PET-OMAD-S (machine-learned potential) run on rhombohedral germanium telluride finished: volume = 26.1 Å³/atom; vs expt.: GeTe (Fm-3m): volume = 27.27 Å³/atom (diffraction)
BLYP run on WVTe4, sheet finished: net moment = 0.09 μB/atom